Calculated properties

BN (Cmme)
functional: r2SCAN meta-GGA
ε_∞: 4.00
experiment: BN (F-43m): electronic permittivity = 4.5

Zn2SbI (I-42d)
functional: r2SCAN+rVV10, averaged at 300 K
avg. m_h*: 0.64 m_e

LiCu3S8 (P-4)
functional: r2SCAN meta-GGA
ΔE_f: -0.28 eV atom⁻¹

Pd5In4Ga (P4/mmm)
functional: r2SCAN meta-GGA
mass density: 10.45 g cm⁻³
E_hull (compound itself excluded from the hull): 31 meV atom⁻¹
atomization energy per atom: 3.85 eV atom⁻¹
DOS at the Fermi level: 0.33 per eV per atom

Bi2ICl (C2/m), gap: HSE06, wavelength: 589, thickness: 500
functional: r2SCAN+rVV10
calculated Kane energy parameter of the lowest vertical band-to-band transition: 1.21 eV

Ba2PtIrN2 (P42/mmc)
functional: r2SCAN meta-GGA
total magnetic moment per atom: 0.00 μB/atom

SrSiN2 (Cmce)
functional: r2SCAN meta-GGA
mass density: 4.35 g cm⁻³
atomization energy per atom: 5.40 eV atom⁻¹

YbSc2 (I4/mmm)
functional: r2SCAN meta-GGA
total magnetic moment per atom: 0.14 μB/atom

AlB2P3O12 (P1)
functional: HSE06 hybrid DFT
calculated bandgap: 8.20 eV

ScB2C (R-3m)
functional: r2SCAN meta-GGA
V/N: 9.9 Å³/atom

BaCuSi (P63/mmc)
functional: r2SCAN+rVV10
spectral width of the transparent region above the lowest plasmon frequency: 0.00 eV
width of the photon-energy interval showing hyperbolic behaviour: 0.00 eV
C* (CIE L*C*h): 35
L* value: 81
colour coordinate a*: -9
yellowness (b*): 34

Na5LiAl2F12 (R3)
functional: r2SCAN meta-GGA
ΔE_f: -3.40 eV atom⁻¹